DFT results

MoSSe (P-3m1, no. 164), P-3m1-ordered, unlike-pair fraction 10%
functional: LAK
calculated band gap E_g: 0.75 eV
experimental value: MoSSe (P3m1): band gap = 1.96 eV (film, 1 layer, 13 K, scanning tunnelling spectroscopy)

ordered Mg0.4Zn0.6O (R3m, no. 160), (0001) in-plane biaxial strain of +2.4%
functional: DFT-PBEsol
lattice constant a: 3.304 Å
unit cell dimension c: 38.67 Å
ρ_calc: 4.425 g/cc
mean nearest-neighbor separation: 1.983 Å
shortest center-to-vertex distance in the O coordination polyhedron: 1.979 Å
d_max from O to its first coordination shell: 2.003 Å

GaIn3TeSe3 (P3m1, no. 156)
functional: PBE+D3(BJ)
formation enthalpy: -0.43 eV/atom

WMoC2 (Pmm2)
functional: SevenNet-l3i5 (machine-learned potential)
volume: 10.6 Å³ per atom